Formula; Space group; Case; Theory; Remark; Result; experimental value
Hf₅P₅O₂; C2/m; -; SevenNet-0 (machine-learned potential); doubtful: it relaxed to a cell whose proportions differ from the given one's by over 8%; incompressibility 147 GPa; -
B2NP; R3m; +3% biaxial strain in the (0001) plane, other dimensions held; DFT (PBE); -; lowest zone-center optical phonon frequency (negative if imaginary) 295.3 cm-1; -
NiCuZn₂; Pmmm; (010) plane strained biaxially by -1.2%; DFT (PBE); -; average volume per atom 12.5 Å³/atom; -
filled skutterudite LaFe₄Sb₁₂; -; -; DFT (PBEsol); -; average volume per atom 21.9 Å³/atom; -
Zr₃SiO₄; Imm2; -; DFT (PBEsol); -; average volume per atom 12.4 Å³/atom; -
HfFe2C; Fm-3m; -; DFT (PBEsol); -; "density 11.65 g/cc; average nearest-neighbour interatomic distance 2.410 Å; lattice parameter a 5.565 Å; ⟨d⟩ from the Hf site to its 8 NNs 2.410 Å"; -
BiVS₄; P6̄m2; -; DFT (LDA); doubtful; average volume per atom 18.9 Å³/atom; -
Sn₃Sb₂; Pn3̄m; lattice parameters set to Zn₃Sb₂ values; DFT (PBE); doubtful: the k-mesh, or the interpolation on it, may be too coarse; density of electronic states g(E) within roughly 0.2 eV on either side of the Fermi level 0.507 states/eV per atom; -
NbTaC₂; P4/mmm; lattice parameters set to VTaC₂ values; PET-OMat-S (machine-learned potential); without LO-TO splitting; highest phonon wavenumber at q = 0 (without LO–TO splitting) 677 cm-1; -
8H-SiC; -; under uniaxial strain of +0.75% in the [112̄0] direction; GFN1-xTB (tight binding); -; "harmonic average of the effective mass of holes over crystal directions 0.913 mₑ; E_strain 0.693 meV atom⁻¹; axial stress under uniaxial loading (tensile positive) 2.616 GPa"; unstrained SiC (phase not stated): hole mass = 1 m_e (mean value)
Cu₂InAlO₄; P3̄m1; lattice parameters set to Cu₂GaAlO₄ values; B3LYP; -; calculated smallest valence-to-conduction band gap at the same k-point 3.892 eV; -
PbRu₂HfO₆; P4/mmm; -; DFT (r2SCAN); -; DOS(EF) 0.606 states/eV per atom; -
LiBi₂; Cmcm; -; MACE-MPA-0 (machine-learned potential); -; average volume per atom 28.1 Å³/atom; -
orthorhombic CrVO₄; Cmcm; -; DFT (PBE); -; highest spin moment of any atom 2.302 Bohr magnetons; ordered moment = 2.1 μB (for Cr, 4.2 K)
HfTiSi₄N₈; Pm; -; hybrid DFT (HSE06); -; calculated energy band gap 3.24 eV; -
Cs₂SnI₆ double perovskite; -; (001) plane strained biaxially by -1%; PET-MAD-S 1.6+D3(BJ) (machine-learned potential); without LO-TO splitting; highest phonon wavenumber at q = 0 (without LO–TO splitting) 163 cm-1; -
HfWN2; P-6; -; DFT (PBE); -; density of electronic states g(E) within roughly 0.4 eV on either side of the Fermi level 0.132 states/eV per atom; -
MoCoSi; F-43m; -; DFT (LDA); -; average volume per atom 13.5 Å³/atom; -
MgSiAs₂O₈; Amm2; under uniaxial strain of -2% in the [010] direction; DFT (PBEsol); -; me* 0.40 mₑ; -
Fe₅MnO₈; F4̄3m; -; WC; -; calculated energy band gap 0.00 eV; -
Sr₂TiSnO₆; P4/mmm; under 4 GPa pressure; rigid-ion Morse (force field); -; average volume per atom 12.5 Å³/atom; -
Mo₂SeTe₃; P3m1; (0001) plane strained biaxially by -0.75%; DFT (LDA); -; me* 0.49 mₑ; -
β-NiH; -; -; MACE-MPA-0 (machine-learned potential); -; average volume per atom 6.5 Å³/atom; -
La₂Co₃Cu₃; Pmmm; (001) plane strained biaxially by +2.4%; DFT (LDA); -; "lattice parameter a 3.701 Å; unit-cell edge length b 3.958 Å; length of lattice vector c 8.080 Å; density 9.051 g/cc; average nearest-neighbour interatomic distance 2.675 Å; shortest Co–X distance (X in the first shell) 2.656 Å"; -
Ni₆GaBi; Pmm2; -; DFT (PBE); -; average volume per atom 12.8 Å³/atom; -
MnFeCo₃Ni₃; R3̄m; -; MEAM (force field); without LO-TO splitting; highest phonon wavenumber at q = 0 (without LO–TO splitting) 306 cm-1; -
Gd₂NiP₂; P6₃/mmc; -; PBE+U; -; net magnetization 2.84 Bohr magnetons per atom; -
NbW; R3̄m; -; DFT (PBE); -; average volume per atom 16.9 Å³/atom; -
ZrRu6Si6; P6/mmm; -; MACE-MPA-0 (machine-learned potential); -; heat of formation -0.43 eV per atom; -
HfO₂; Pca2₁; -; vdW-DF-C09; -; average volume per atom 11.0 Å³/atom; HfO2 (P21/c): volume = 11.53 Å³/atom (diffraction)
Cu2ZnSnS4; I-4; -1.5% uniaxial strain along [001]; SevenNet-0 (machine-learned potential); -; "E_strain 0.570 meV atom⁻¹; axial stress under uniaxial loading (tensile positive) -0.580 GPa"; -
AgCuCl₂; R3̄m; under 16 GPa pressure; GFN1-xTB (tight binding); -; average volume per atom 16.0 Å³/atom; -